Calculated properties

Calculations on Ca2Mg3InZn4 (C222, No. 21) with r²SCAN yield a ρ_calc of 3.964 g/cm3, an average nearest-neighbor distance ⟨d_NN⟩ of 2.744 Å, a cell length a of 6.108 Å, a length of lattice vector b of 11.91 Å, a c-axis lattice parameter of 6.095 Å and an avg. distance from Mg to its 8 NNs of 2.917 Å.
In experiments on OsSi2 (orthorhombic, Cmce), the density is 9.66 g/cm³. Calculations on OsSi2 (P4/mmm, No. 123) with r²SCAN yield a ρ_calc of 9.346 g/cm3, an average nearest-neighbor distance ⟨d_NN⟩ of 2.383 Å, a cell length a of 2.893 Å, a c-axis lattice parameter of 5.230 Å and an avg. NN distance at the Os site (8 neighbors) of 2.511 Å.
Calculations on NbRh3Al2 (P4/mmm, No. 123) with r²SCAN yield a ρ_calc of 8.996 g/cm3, an average nearest-neighbor distance ⟨d_NN⟩ of 2.597 Å, a cell length a of 2.906 Å, a c-axis lattice parameter of 9.959 Å and an avg. NN distance at the Al site (8 neighbors) of 2.563 Å.
With r²SCAN, we obtain for BeCdGe2Bi4 (I-4, No. 82) a ρ_calc of 7.288 g/cm3, an average nearest-neighbor distance ⟨d_NN⟩ of 2.649 Å, a cell length a of 6.307 Å, a c-axis lattice parameter of 12.63 Å and an avg. NN distance at the Bi site (4 neighbors) of 2.736 Å.
Calculations on SiZr2TiO8 (Cmm2, No. 35) with HSE06 yield a ρ_calc of 4.956 g/cm3, an average nearest-neighbor distance ⟨d_NN⟩ of 1.890 Å, a cell length a of 6.490 Å, a length of lattice vector b of 6.544 Å, a c-axis lattice parameter of 6.097 Å and an avg. NN distance at the Si site (6 neighbors) of 1.823 Å.
Calculations on ordered MnAl0.5In1.5 (Fmmm, No. 69) with r²SCAN yield a ρ_calc of 6.296 g/cm3, an average nearest-neighbor distance ⟨d_NN⟩ of 2.739 Å, a cell length a of 5.826 Å, a length of lattice vector b of 9.163 Å, a c-axis lattice parameter of 9.512 Å and an avg. distance from Al to its 10 NNs of 2.989 Å.
With PBEsol, we obtain for Sr2RuAuSi2 (P-4m2, No. 115) a ρ_calc of 6.329 g/cm3, an average nearest-neighbor distance ⟨d_NN⟩ of 2.695 Å, a cell length a of 4.055 Å, a c-axis lattice parameter of 8.447 Å and an avg. NN distance at the Au site (4 neighbors) of 2.467 Å.
Calculations on Pt8Ag (I4/mmm, No. 139) with r²SCAN yield a ρ_calc of 19.95 g/cm3, an average nearest-neighbor distance ⟨d_NN⟩ of 2.790 Å, a cell length a of 8.377 Å, a c-axis lattice parameter of 3.960 Å and an avg. NN distance at the Ag site (12 neighbors) of 2.795 Å.
Measurements on Hf2AlC (P63/mmc) find a density of 9.94 g/cm³ (theoretical density from lattice parameters) and a = 3.276, c = 14.363 Å. Calculations on Hf2AlC MAX phase with r²SCAN yield a ρ_calc of 9.934 g/cm3, an average nearest-neighbor distance ⟨d_NN⟩ of 2.446 Å, a cell length a of 3.264 Å, a c-axis lattice parameter of 14.35 Å and an avg. NN distance at the Al site (12 neighbors) of 3.134 Å.
Calculations on AgRu2 (I4/mcm, No. 140) with PBEsol yield a ρ_calc of 11.04 g/cm3, an average nearest-neighbor distance ⟨d_NN⟩ of 2.301 Å, a cell length a of 6.105 Å, a c-axis lattice parameter of 5.003 Å and an avg. NN distance at the Ru site (15 neighbors) of 2.998 Å.
Calculations on Nb2FeZn3 (R-3m, No. 166) with PBEsol yield a ρ_calc of 8.632 g/cm3, an average nearest-neighbor distance ⟨d_NN⟩ of 2.600 Å, a cell length a of 4.916 Å, a c-axis lattice parameter of 12.07 Å and an avg. NN distance at the Nb site (16 neighbors) of 2.917 Å.
With r²SCAN, we obtain for L12 TiPd3 (-2% biaxial strain in the (001) plane) a ρ_calc of 10.54 g/cm3, an average nearest-neighbor distance ⟨d_NN⟩ of 2.698 Å, a minimum first-shell coordination distance d_min of Ti of 2.698 Å, a longest Ti bond length in the first coordination shell of 2.755 Å and a strain perpendicular to the (001) plane of 2.125 %.